Computed values

TiNbC2 (R3m) by r²SCAN+rVV10 → cell volume per atom 11.0 Å^3/atom
TaSi2C3 (P3m1) by MACE-MPA-0 (machine-learned potential) → cell volume per atom 11.8 Å^3/atom
Rb2CdF2Cl2 (I4/mmm), at p = 6 GPa by r2SCAN meta-GGA → cell volume per atom 20.7 Å^3/atom
TiMo3S4Te4 (P3m1), -0.5% uniaxial deformation along [11-20] by rVV10 → cell volume per atom 22.6 Å^3/atom
CaCuTeF (P4/nmm), -1.5% equibiaxial strain in (001) by DFT-LDA → cell volume per atom 17.6 Å^3/atom
chalcopyrite Ga0.5Al0.5P by MACE-MPA-0 (machine-learned potential) → cell volume per atom 20.8 Å^3/atom
rock-salt ZrN (Fm-3m) by revTPSS → cell volume per atom 12.0 Å^3/atom [experimental value: volume 11.99 Å³/atom (diffraction)]
CaLaMg4 (Immm) by HSE06 hybrid DFT → cell volume per atom 29.7 Å^3/atom